Simulation summary

compound, symmetry, case, functional, remark, result, experimental value
ScB5P6, P-62m, with the lattice vectors of AlB5P6, LDA, doubtful, density of states N(E) averaged over approximately E_F ± 0.4 eV 0.127 states/eV per atom, -
MgSiS3, Cm, under 1.5 GPa, optB86b-vdW, -, calculated minimum direct energy gap 1.676 eV, -
ReSbBr, P-6m2, -, HSEsol, -, highest spin moment of any atom 2.287 μ_B, -
LN-type zinc metatitanate, -, +0.5% uniaxial strain parallel to [1-100], PBE, -, lattice constant a 5.157 Å; unit-cell parameter c 13.93 Å; theoretical density 5.027 g/cm3; mean nearest-neighbour distance 1.902 Å; minimum distance from Ti to its nearest neighbors 1.865 Å; largest Ti–ligand distance in the first coordination shell 1.872 Å, "unstrained ZnTiO3 (R3c): a = 5.095, c = 13.718 Å (powder X-ray diffraction); unstrained ZnTiO3 (R-3): density 5.12 g/cm³ (298 K)"
lithium copper cobalt oxide (Li4CuCoO4), P2/m, "+1% biaxial strain in (001), no Poisson relaxation", RPBE, -, highest spin moment of any atom 1.077 μ_B, -
BaGaBO3Cl2, P63/m, -, PBEsol, -, formation energy per atom -2.24 eV per atom, -
intermetallic Co2Pt3Ni, C2/m, (001) in-plane biaxial strain of -1%, EAM (force field), -, volume per atom 12.7 Å³/atom, -
intermetallic Fe3PtNi2, P4/mmm, -, PET-OMat-S (machine-learned potential), -, second-order elastic constant C44 115.8 GPa; Poisson's ratio ν_H in the Hill approximation 0.275; polycrystalline P-wave velocity 5.191 km s⁻¹; polycrystalline transverse sound velocity 2.890 km s⁻¹; θ_D^el 416.1 K, -